Calculated properties

| crystal | space group | theory | cell volume per atom [Å³ per atom] | lab value |
|---|---|---|---|---|
| Lu2ScTaO7 | Ama2 | MACE-MPA-0 (machine-learned potential) | 12.5 | - |
| cubic FeW$_{3}$ | Fm-3m | GGA-PBEsol | 14.6 | - |
| monoclinic Cd$_{2}$SbPS$_{6}$ | Cm | PBE+D3 | 23.5 | - |
| tetragonal Na$_{2}$Li$_{2}$BaSr$_{3}$H$_{12}$ | P-4m2 | GGA-PBE | 12.8 | - |
| orthorhombic K$_{2}$AgVS$_{4}$ | Fddd | GGA-PBE | 27.3 | volume 26.18 Å³/atom (diffraction) |
| Pt2CoNiGa3Al3 | Pm | DFT-LDA | 14.3 | - |
| trigonal Zn$_{2}$SSe | P3m1 | MACE-MPA-0 (machine-learned potential) | 22.0 | - |
| tetragonal LaSbTe | P4/nmm | SevenNet-0 (machine-learned potential) | 31.6 | - |